DFT results

With HSE06+D3, we obtain for Sc2CI2 (P-3m1) an a of 3.632 angstrom, a c-axis length of 10.20 angstrom, a D_calc of 5.070 g/cm³, a ⟨dNN⟩ of 2.613 angstrom, a shortest bond length from Sc to its first coordination sphere of 2.405 angstrom and a maximum distance from Sc to its first-shell neighbors of 2.405 angstrom. With r²SCAN+D3(BJ), we obtain for PtN2O2 (R-3m) (+2.4% uniaxial strain along [1-100]) an a of 3.197 angstrom, a D_calc of 6.249 g/cm³, a ⟨dNN⟩ of 1.667 angstrom, a shortest bond length from Pt to its first coordination sphere of 2.040 angstrom, a maximum distance from Pt to its first-shell neighbors of 2.055 angstrom and a mean transverse strain ε_trans of -0.774 %. With r²SCAN+D3(BJ), we obtain for C2F6Se (P2_1/m) (at p = 3 GPa) (remark: doubtful) an a of 5.426 angstrom. With HSE, we obtain for Al6GaP4As3 (R3m) (+1.6% (0001) biaxial strain) an a of 3.993 angstrom, a c-axis length of 66.84 angstrom, a D_calc of 3.132 g/cm³, a ⟨dNN⟩ of 2.401 angstrom, a shortest bond length from As to its first coordination sphere of 2.448 angstrom and a maximum distance from As to its first-shell neighbors of 2.456 angstrom. Calculations on TiO2 (P6_3/mmc) with r²SCAN yield an a of 5.915 angstrom, a c-axis length of 9.643 angstrom, a D_calc of 1.815 g/cm³, a ⟨dNN⟩ of 1.810 angstrom and a minimum distance from Ti to any other atom of 1.810 angstrom. In experiments on TiO2 (tetragonal), the density is 4.24 g/cm³ (X-ray). Calculations on LaAl2Si2 (P-3m1) with r²SCAN yield an a of 4.224 angstrom, a c-axis length of 7.033 angstrom, a D_calc of 3.805 g/cm³ and a ⟨dNN⟩ of 2.639 angstrom. Calculations on ScGa3C3 (P63/mmc) with r²SCAN yield an a of 3.368 angstrom, a c-axis length of 17.20 angstrom, a D_calc of 5.702 g/cm³ and a ⟨dNN⟩ of 2.087 angstrom. Calculations on RuBi2 (C2/m) with r²SCAN yield an a of 13.56 angstrom, a unit-cell edge length b of 3.941 angstrom, a c-axis length of 6.159 angstrom, a D_calc of 11.03 g/cm³, a ⟨dNN⟩ of 2.742 angstrom and a lattice angle β of the conventional cell of 108.3 deg. Calculations on ZnCdGe2P2As2 (C2) with HSE yield an a of 8.070 angstrom, a unit-cell edge length b of 11.06 angstrom, a c-axis length of 5.686 angstrom, a D_calc of 4.913 g/cm³, a ⟨dNN⟩ of 2.401 angstrom and a lattice angle β of the conventional cell of 134.6 deg. Calculations on Mn2CuCoSe4 (P-42m) with GGA-PBEsol (remark: doubtful) yield an a of 5.506 angstrom, a c-axis length of 5.578 angstrom, a D_calc of 5.384 g/cm³ and a ⟨dNN⟩ of 2.381 angstrom. With r²SCAN, we obtain for ScMoN2 (R-3m) an a of 3.076 angstrom, a c-axis length of 15.40 angstrom, a D_calc of 6.666 g/cm³ and a ⟨dNN⟩ of 2.189 angstrom. With r²SCAN, we obtain for MgY2Ni4Si3 (P-4m2) (+1% (110) biaxial strain) an a of 3.991 angstrom, a c-axis length of 9.747 angstrom, a D_calc of 5.577 g/cm³, a ⟨dNN⟩ of 2.464 angstrom, a shortest bond length from Mg to its first coordination sphere of 2.437 angstrom and a maximum distance from Mg to its first-shell neighbors of 2.437 angstrom. With r²SCAN, we obtain for gamma-ZrH (P4_2/mmc) an a of 3.253 angstrom, a c-axis length of 4.960 angstrom, a D_calc of 5.837 g/cm³, a ⟨dNN⟩ of 2.045 angstrom, a shortest bond length from Zr to its first coordination sphere of 2.045 angstrom and a maximum distance from Zr to its first-shell neighbors of 2.045 angstrom. As measured, it has a = 3.243, c = 4.948 Å (diffraction). Calculations on 87R-SiC (R3m) (+0.8% biaxial strain in the (0001) plane) with HSE yield an a of 3.098 angstrom, a c-axis length of 218.3 angstrom, a D_calc of 3.192 g/cm³, a ⟨dNN⟩ of 1.889 angstrom, a shortest bond length from Si to its first coordination sphere of 1.886 angstrom and a maximum distance from Si to its first-shell neighbors of 1.895 angstrom. Measurements on unstrained SiC (75R, R3m) find a = 3.08, c = 188.9 Å. Measurements on unstrained SiC (hexagonal, P63mc) find a density of 3.21 g/cm³ (293 K). Calculations on Hf5Ga3 (P6_3/mcm) (-0.8% (0001) biaxial strain) with r²SCAN yield an a of 7.879 angstrom, a c-axis length of 5.702 angstrom, a D_calc of 11.94 g/cm³, a ⟨dNN⟩ of 2.734 angstrom, a shortest bond length from Ga to its first coordination sphere of 2.708 angstrom and a maximum distance from Ga to its first-shell neighbors of 3.310 angstrom. Measurements on unstrained Hf5Ga3 (P63/mcm) find a = 7.962, c = 5.677 Å (diffraction). Calculations on Fe2N (P-31m) with GGA-PBEsol yield an a of 4.661 angstrom, a c-axis length of 4.293 angstrom, a D_calc of 7.752 g/cm³, a ⟨dNN⟩ of 1.885 angstrom and a minimum distance from Fe to any other atom of 1.884 angstrom. When it is measured, a = 4.787, c = 4.42 Å (diffraction). When Fe2N (phase not stated) is measured, the density is 7.08 g/cm³ (X-ray density). With r²SCAN, we obtain for RhCo7 (P-6m2) an a of 5.041 angstrom, a c-axis length of 4.060 angstrom, a D_calc of 9.580 g/cm³, a ⟨dNN⟩ of 2.479 angstrom, a shortest bond length from Rh to its first coordination sphere of 2.520 angstrom and a maximum distance from Rh to its first-shell neighbors of 2.521 angstrom. Calculations on La4IrO7 (C2/m) with r²SCAN yield an a of 13.58 angstrom, a unit-cell edge length b of 3.948 angstrom, a c-axis length of 9.487 angstrom, a D_calc of 7.667 g/cm³, a ⟨dNN⟩ of 2.225 angstrom and a lattice angle β of the conventional cell of 132.9 deg. With r²SCAN, we obtain for Mo2Au (I4/mmm) (at p = 10 GPa) an a of 2.649 angstrom, a c-axis length of 13.27 angstrom, a D_calc of 13.87 g/cm³, a ⟨dNN⟩ of 2.649 angstrom, a shortest bond length from Au to its first coordination sphere of 2.649 angstrom and a maximum distance from Au to its first-shell neighbors of 2.894 angstrom. With GGA-PBEsol, we obtain for NaNdO2 (R-3m) (at p = 9 GPa) an a of 3.427 angstrom, a c-axis length of 15.64 angstrom, a D_calc of 6.239 g/cm³, a ⟨dNN⟩ of 2.342 angstrom, a shortest bond length from O to its first coordination sphere of 2.312 angstrom and a maximum distance from O to its first-shell neighbors of 2.430 angstrom. Calculations on C6H13ClN2 (Cmc21) (at 2 GPa) with r²SCAN+D3(BJ) yield an a of 6.765 angstrom, a c-axis length of 9.406 angstrom, a D_calc of 1.556 g/cm³, a ⟨dNN⟩ of 1.142 angstrom, a shortest bond length from H to its first coordination sphere of 1.053 angstrom and a maximum distance from H to its first-shell neighbors of 1.089 angstrom. In the lab, C6H13ClN2 (Cmc21) shows a = 7.368, b = 10.076, c = 10.227 Å (295 K, diffraction, on the paper's own axes). Calculations on YLuCl2Br4 (C2) (+1.5% (001) biaxial strain) with HSE06+D3 yield an a of 7.203 angstrom, a unit-cell edge length b of 12.13 angstrom, a c-axis length of 6.953 angstrom, a D_calc of 3.790 g/cm³, a ⟨dNN⟩ of 2.692 angstrom and a shortest bond length from Y to its first coordination sphere of 2.649 angstrom. With HSE06+D3, we obtain for C10H8N6 (P2_1/c) an a of 7.122 angstrom, a unit-cell edge length b of 5.152 angstrom, a c-axis length of 13.27 angstrom, a D_calc of 1.471 g/cm³, a ⟨dNN⟩ of 1.158 angstrom and a lattice angle β of the conventional cell of 100.2 deg. Measurements on it find a = 7.104, b = 5.259, c = 13.421 Å (single crystal, 288 K, single-crystal X-ray diffraction, on the paper's own axes). With r²SCAN, we obtain for Ti3C2Si (P6_3/mmc) (at p = 6 GPa) an a of 3.037 angstrom, a c-axis length of 17.52 angstrom, a D_calc of 4.645 g/cm³, a ⟨dNN⟩ of 2.186 angstrom, a shortest bond length from Si to its first coordination sphere of 2.662 angstrom and a maximum distance from Si to its first-shell neighbors of 2.662 angstrom. Experimentally, Ti3C2Si (P63/mmc) at ambient pressure has a density of 4520 kg/m³. Experimentally, Ti3C2Si (hexagonal, P63/mmc) at ambient pressure has a = 3.062 Å. With r²SCAN, we obtain for ZnTe (P6_3mc) an a of 4.315 angstrom, a c-axis length of 14.16 angstrom, a D_calc of 5.612 g/cm³, a ⟨dNN⟩ of 2.644 angstrom, a shortest bond length from Te to its first coordination sphere of 2.642 angstrom and a maximum distance from Te to its first-shell neighbors of 2.654 angstrom. Experiment gives ZnTe (sphalerite, F-43m) a density of 5.668 g/cm³. With r²SCAN+rVV10, we obtain for InSbS2 (R3m) an a of 3.900 angstrom, a c-axis length of 23.32 angstrom, a D_calc of 4.876 g/cm³, a ⟨dNN⟩ of 2.772 angstrom, a shortest bond length from Sb to its first coordination sphere of 2.677 angstrom and a maximum distance from Sb to its first-shell neighbors of 2.862 angstrom. Calculations on SeTe (C2/m) (-1% (001) biaxial strain) with r²SCAN+D3(BJ) yield an a of 5.903 angstrom, a unit-cell edge length b of 8.752 angstrom, a c-axis length of 4.906 angstrom, a D_calc of 5.689 g/cm³, a ⟨dNN⟩ of 2.586 angstrom and a shortest bond length from Te to its first coordination sphere of 2.845 angstrom. With GGA-PBEsol, we obtain for IrNi5 (P-62m) (+1.5% (0001) biaxial strain) an a of 4.398 angstrom, a c-axis length of 4.058 angstrom, a D_calc of 11.86 g/cm³, a ⟨dNN⟩ of 2.501 angstrom, a shortest bond length from Ni to its first coordination sphere of 2.498 angstrom and a maximum distance from Ni to its first-shell neighbors of 2.570 angstrom. With HSE, we obtain for Si3Ge5 (R3m) (-1.5% (0001) biaxial strain) an a of 3.888 angstrom, a c-axis length of 38.86 angstrom, a D_calc of 4.382 g/cm³, a ⟨dNN⟩ of 2.385 angstrom, a shortest bond length from Ge to its first coordination sphere of 2.386 angstrom and a maximum distance from Ge to its first-shell neighbors of 2.454 angstrom. With r²SCAN, we obtain for Ba4HfSn2RuO12 (R-3m) an a of 5.905 angstrom, a c-axis length of 29.55 angstrom, a D_calc of 7.025 g/cm³ and a ⟨dNN⟩ of 2.189 angstrom. Calculations on Nb3B4 (Immm) ([100] axis strained uniaxially by +2.4%) with r²SCAN yield an a of 3.220 angstrom, a unit-cell edge length b of 3.279 angstrom, a c-axis length of 14.05 angstrom, a D_calc of 7.209 g/cm³, a ⟨dNN⟩ of 2.077 angstrom and a shortest bond length from B to its first coordination sphere of 1.797 angstrom. In experiments on Nb3B4 (Immm), a = 3.137, b = 3.305, c = 14.82 Å (diffraction, on the paper's own axes). In experiments on unstrained Nb3B4 (Immm), the density is 7.3 g/cm³. Calculations on ZrTi2Se6 (C2/m) with r²SCAN+D3(BJ) yield an a of 16.23 angstrom, a unit-cell edge length b of 3.631 angstrom, a c-axis length of 7.563 angstrom, a D_calc of 5.130 g/cm³, a ⟨dNN⟩ of 2.565 angstrom and a lattice angle β of the conventional cell of 106.3 deg.